Crystal; Symmetry; Case; observed; Method; Result
InWO4; P2/c; (010) surface; -; r²SCAN; γ_surf 0.34 J/m2
CoIr₂; Immm; -; -; r²SCAN; "shear modulus G 169 GPa; E-modulus 428 GPa"
AlGeTe3; P-31m; (0001) surface; -; r²SCAN+D4; E_vac − E_VBM 5.55 eV
PbPo; Fm-3m; -; volume = 35.77 Å³/atom (diffraction); r²SCAN; mean atomic volume 37.0 A^3/atom
Sc₁₆MnCu₃₂Ga₁₅; Im3̄m; -; -; r²SCAN; "shear modulus G 45 GPa; E-modulus 119 GPa"
Ruddlesden-Popper K₃Zn₂F₇; -; -; -; the study of doping limits (r²SCAN, against HSE06's band edges); n-type doping limit below the conduction band minimum 1.26 eV
(001)-oriented CrO₂ surface; Pnma; -; -; r²SCAN+U+rVV10; γ_surf 0.96 J/m2
(131)-oriented TaGa₂ surface; Cmcm; -; -; BEEF-vdW, on RPBE's structures; H adsorption energy (BEEF-vdW) -0.46 eV
CaSn2O3; Pnma; Sn on Ca's site; -; the study of a defect in DD-RSH-CAM (with r²SCAN+rVV10's lattice and size correction); "DD-RSH-CAM donor transition level below the conduction band minimum 1.19 eV; deepest defect level from the nearest band edge (DD-RSH-CAM) 1.19 eV"
(110)-oriented Zr₃O₃N₂ surface; Cmcm; -; -; r²SCAN+rVV10; E_vac − E_VBM 5.58 eV
(011̄2)-oriented MgHgO₂ surface; R3̄m; -; -; r²SCAN+rVV10; γ_surf 0.62 J/m2
Bi₄As₂Se₃; P3̄m1; -; -; r²SCAN+rVV10; "density 7.86 g/cm3; formation energy with respect to competing phases 25 meV per atom; E_coh 2.95 eV atom⁻¹; DOS(EF) 0.08 per eV per atom"